Calculated properties

intermetallic MnGa4 [Im-3m, cubic], -1.2% biaxial strain parallel to (001) by GGA-PBE (remark: doubtful) → density of states within about 0.4 eV of the Fermi energy 0.301 states/eV per atom
In2NAs [P3m1, trigonal], -1.5% biaxial strain parallel to (0001) by GGA-PBE → density of states within about 0.4 eV of the Fermi energy 0.167 states/eV per atom, strain energy 3.944 meV per atom, mean biaxial stress (tension positive) -1.781 GPa
Li2Pd2PtSN8 [C2/m, monoclinic], applied [010]–[001] shear of +1.5% by r²SCAN → density of states within about 0.4 eV of the Fermi energy 0.545 states/eV per atom
HfCo4Al8 [I4/mmm], +3% biaxial strain in the (110) plane by LDA → density of states within about 0.4 eV of the Fermi energy 0.630 states/eV per atom
Nb2S3Se [P-6m2], P-6m2 order with 20% unlike pairs by PBE+D3(BJ) (remark: doubtful) → density of states within about 0.4 eV of the Fermi energy 0.693 states/eV per atom
TiMo3S8 (titanium molybdenum sulfide) [Imm2, orthorhombic] by LDA → density of states within about 0.4 eV of the Fermi energy 0.308 states/eV per atom
HfNb5N6 (hafnium niobium nitride) [P-6m2, hexagonal] by LDA (VWN) → density of states within about 0.4 eV of the Fermi energy 0.238 states/eV per atom
TaZrSe4 (tantalum zirconium selenide) [P-3m1, trigonal] by LDA → density of states within about 0.4 eV of the Fermi energy 0.539 states/eV per atom
VW3Ge4Si4 [Imm2] by GGA-PBEsol → density of states within about 0.4 eV of the Fermi energy 0.278 states/eV per atom
intermetallic Rh3PtNi2Al6 [P4mm, tetragonal] by GGA-PBEsol → density of states within about 0.4 eV of the Fermi energy 0.391 states/eV per atom
TaNb2C3 [Cm] by GGA-PBE → density of states within about 0.4 eV of the Fermi energy 0.437 states/eV per atom
HfTi6N7 [I4/mmm], +2% biaxial strain in the (001) plane, other dimensions held by r²SCAN → density of states within about 0.4 eV of the Fermi energy 0.433 states/eV per atom, strain energy 16.32 meV per atom, mean biaxial stress (tension positive) 12.86 GPa
intermetallic La5Pb3 [P63/mcm, hexagonal], at the lattice parameters of La5Sn3 by GGA-PBE → density of states within about 0.4 eV of the Fermi energy 1.075 states/eV per atom
intermetallic Co10NiCu [P3m1, trigonal] by GGA-PBE → density of states within about 0.4 eV of the Fermi energy 0.955 states/eV per atom, spin polarization near the Fermi level -61.58 %, maximum local spin moment 1.699 μ_B
B13N2 [R-3m, rhombohedral], P = 8 GPa by LDA → density of states within about 0.4 eV of the Fermi energy 0.175 states/eV per atom
YCo4B (yttrium cobalt boride) [P6/mmm, hexagonal], FM state by r²SCAN → density of states within about 0.4 eV of the Fermi energy 0.897 states/eV per atom, spin polarization near the Fermi level -57.33 %, maximum local spin moment 1.919 μ_B [experiment: YCo4B (P6/mmm): ordered moment = 1.6 μB (for Co, the larger of two different cobalt moments)]
MnVNP [Cc, monoclinic], +0.8% biaxial strain parallel to (001) by LDA (remark: doubtful: the average over energy may be far from the value at the Fermi level itself, and can even change the other way) → density of states within about 0.4 eV of the Fermi energy 0.771 states/eV per atom
Fe3AlH (iron aluminum hydride) [Pm-3m, cubic], spin-restricted by SCAN → density of states within about 0.4 eV of the Fermi energy 1.662 states/eV per atom
Ag5LiF6 [P-3m1], -3% biaxial strain in the (0001) plane, other dimensions held by GGA-PBE → density of states within about 0.4 eV of the Fermi energy 0.073 states/eV per atom, strain energy 10.56 meV per atom, mean biaxial stress (tension positive) -3.775 GPa
intermetallic Ir11Ni [P-6m2, hexagonal], P = 2 GPa by r²SCAN → density of states within about 0.4 eV of the Fermi energy 1.190 states/eV per atom
normal spinel copper(II) gallate by MS2 (remark: not the ground state; doubtful) → density of states within about 0.4 eV of the Fermi energy 0.434 states/eV per atom
In3Cu5O4 (indium copper oxide) [Pm, monoclinic], P = 8 GPa by LDA → density of states within about 0.4 eV of the Fermi energy 0.208 states/eV per atom
NbMo3Se8 (niobium molybdenum selenide) [Pmm2, orthorhombic], uniaxial strain ε = -1.5% along [001] by PBE+D3(BJ) → density of states within about 0.4 eV of the Fermi energy 0.285 states/eV per atom, strain energy 2.504 meV per atom, uniaxial stress (tension positive) -2.529 GPa
intermetallic TaNbMo2Co8 [P3m1, trigonal] by r²SCAN → density of states within about 0.4 eV of the Fermi energy 1.115 states/eV per atom, spin polarization near the Fermi level -27.93 %, maximum local spin moment 1.866 μ_B